Calculated properties

At the DFT-r2SCAN level, half-Heusler NiScSb shows a lattice constant a of 6.084 Å, a density of 6.649 g/cm³, a mean distance to the nearest neighbour of 2.634 Å and a mean distance from Ni to its 8 nearest neighbours of 2.634 Å. As measured, it has a = 6.076 Å (half-Heusler, MgAgAs type, 300 K, powder X-ray diffraction).

At the DFT-r2SCAN level, tetragonal ordered GaP₀.₂₅As₀.₅Sb₀.₂₅ (I4̄, #82) shows a lattice constant a of 5.730 Å, a lattice constant c of 11.45 Å, a density of 5.139 g/cm³ and a mean distance to the nearest neighbour of 2.439 Å.

According to DFT-r2SCAN, GaAl4Sb3As2 (R3m) has a lattice constant a of 4.229 Å, a lattice constant c of 51.87 Å, a density of 4.296 g/cm³ and a mean distance to the nearest neighbour of 2.553 Å.

At the DFT-HSE06 level, zircon-type VScO₄ shows a lattice constant a of 6.788 Å, a lattice constant c of 6.110 Å, a density of 3.772 g/cm³ and a mean distance to the nearest neighbour of 1.768 Å. In experiments on it, a = 6.777, c = 6.134 Å (X-ray powder diffraction) and the density is 3600 kg/m³.

At the rVV10 level, trigonal MoTa₂Se₄Te₂ (P3m1, #156) (-1.2% uniaxial strain along [11-20]) shows a lattice constant a of 3.522 Å, a lattice constant c of 20.72 Å, a density of 7.739 g/cm³, a mean distance to the nearest neighbour of 2.672 Å, a shortest distance from Ta to its first shell of neighbours of 2.633 Å and a longest distance from Ta to its first shell of neighbours of 2.646 Å.

According to DFT-r2SCAN, tetragonal Au₂CuAsSe₄ (I4̄2m, #121) has a lattice constant a of 5.659 Å, a lattice constant c of 12.07 Å, a density of 7.289 g/cm³ and a mean distance to the nearest neighbour of 2.455 Å.

According to r2SCAN+D3(BJ), rhombohedral ordered GaTe₀.₅Se₀.₅ (R3m, #160) has a lattice constant a of 3.921 Å, a lattice constant c of 24.72 Å, a density of 5.236 g/cm³ and a mean distance to the nearest neighbour of 2.496 Å.

At the DFT-r2SCAN level, tetragonal CoIrTiGe (I4̄m2, #119) (+2% uniaxial strain along [001]) shows a lattice constant a of 3.849 Å, a lattice constant c of 7.231 Å, a density of 11.52 g/cm³, a mean distance to the nearest neighbour of 2.640 Å, a shortest distance from Ti to its first shell of neighbours of 2.640 Å and a longest distance from Ti to its first shell of neighbours of 2.722 Å.

At the DFT-HSE06 level, hexagonal MgCN₂ (P6₃/mmc, #194) shows a lattice constant a of 3.268 Å, a lattice constant c of 9.406 Å, a density of 2.455 g/cm³, a mean distance to the nearest neighbour of 1.466 Å, a shortest distance from N to its first shell of neighbours of 1.221 Å and a longest distance from N to its first shell of neighbours of 1.221 Å.

According to DFT-r2SCAN, orthorhombic CdSiPAs (I2₁2₁2₁, #24) has a lattice constant a of 5.763 Å, a lattice constant b of 5.843 Å, a lattice constant c of 10.71 Å, a density of 4.537 g/cm³ and a mean distance to the nearest neighbour of 2.368 Å.

According to DFT-r2SCAN, hexagonal ZnMg₂BN₃ (P6₃/mmc, #194) has a lattice constant a of 3.443 Å, a lattice constant c of 16.47 Å, a density of 3.276 g/cm³ and a mean distance to the nearest neighbour of 1.739 Å.

According to DFT-r2SCAN, tetragonal CoWZrSi₂ (I4̄m2, #119) has a lattice constant a of 3.743 Å, a lattice constant c of 10.87 Å, a density of 8.509 g/cm³, a mean distance to the nearest neighbour of 2.477 Å, a shortest distance from Zr to its first shell of neighbours of 2.888 Å and a longest distance from Zr to its first shell of neighbours of 2.888 Å.